{"compound": "monoclinic ordered In0.25Ga0.25Al0.5P", "space_group": "Pm", "system": "+0.75% axial strain in the [010] direction", "method": "r²SCAN", "maximum distance from P to its first-shell neighbors [Å]": 2.553, "mean transverse normal strain [%]": -0.177}
{"compound": "trigonal Cd6S3SeTe2", "space_group": "P3m1", "method": "Stillinger-Weber (force field)", "lowest optical phonon frequency at Γ (imaginary shown as negative) [cm-1]": 33.29}
{"compound": "delta-molybdenum mononitride", "space_group": "P6_3mc", "method": "PBE", "atomic volume [Å³/atom]": 10, "experiment": "volume 10.01 Å³/atom (diffraction)"}
{"compound": "orthorhombic LiSbTe2", "space_group": "Pnnm", "method": "PBEsol", "total-energy difference E − E(ordered P-3m1) [meV atom⁻¹]": 29.94}
{"compound": "Ge7Sn3", "space_group": "Imm2", "method": "PBEsol", "crystal density [g cm⁻³]": 5.474, "mean distance to the closest neighbouring atom [Å]": 2.510, "cell parameter a [Å]": 4.199, "unit-cell edge length b [Å]": 21.00, "cell length c [Å]": 5.950, "mean bond length between the Sn site and its 4 nearest neighbours [Å]": 2.634}
{"compound": "tetragonal Zr2OsCu intermetallic", "space_group": "P4/mmm", "system": "+0.8% axial strain in the [110] direction", "method": "PBE", "cell parameter a [Å]": 3.270, "cell length c [Å]": 6.618, "crystal density [g cm⁻³]": 10.24, "mean distance to the closest neighbouring atom [Å]": 2.831, "min. Cu–1NN distance [Å]": 2.838, "maximum distance from Cu to its first-shell neighbors [Å]": 2.857}
{"compound": "orthorhombic cobalt zirconium silicide (Co2ZrSi6)", "space_group": "Immm", "method": "SevenNet-l3i5 (machine-learned potential)", "heat of formation [eV/atom]": -0.5}
{"compound": "orthorhombic SnPb2S2Se", "space_group": "Imm2", "method": "PBEsol", "cell parameter a [Å]": 4.170, "unit-cell edge length b [Å]": 5.921, "cell length c [Å]": 12.54, "crystal density [g cm⁻³]": 7.254, "mean distance to the closest neighbouring atom [Å]": 2.914, "min. Pb–1NN distance [Å]": 2.915}
{"compound": "tetragonal ordered Hf0.75Zr0.25O2", "space_group": "P-4m2", "system": "biaxial ε_∥ = +1%, (100) plane", "method": "HSE06@PBE", "calculated band-gap energy [eV]": 6.4}
{"compound": "monoclinic yttrium scandium gallium nitride (YScGa4N6)", "space_group": "Cm", "system": "biaxial ε_∥ = +1.2%, (001) plane", "method": "GLLB-SC", "calculated band-gap energy [eV]": 4.0}
{"compound": "BePd", "space_group": "Pm-3m", "system": "on the lattice of BeNi", "method": "PBEsol", "density of states N(E) averaged over approximately E_F ± 0.2 eV [states/eV per atom]": 0.264, "Fermi-surface average of v_F [10⁵ m/s]": 6.774}
{"compound": "tetragonal ordered In0.2Ga0.8N", "space_group": "I-4m2", "method": "r²SCAN", "conduction-band effective mass [m₀]": 0.14}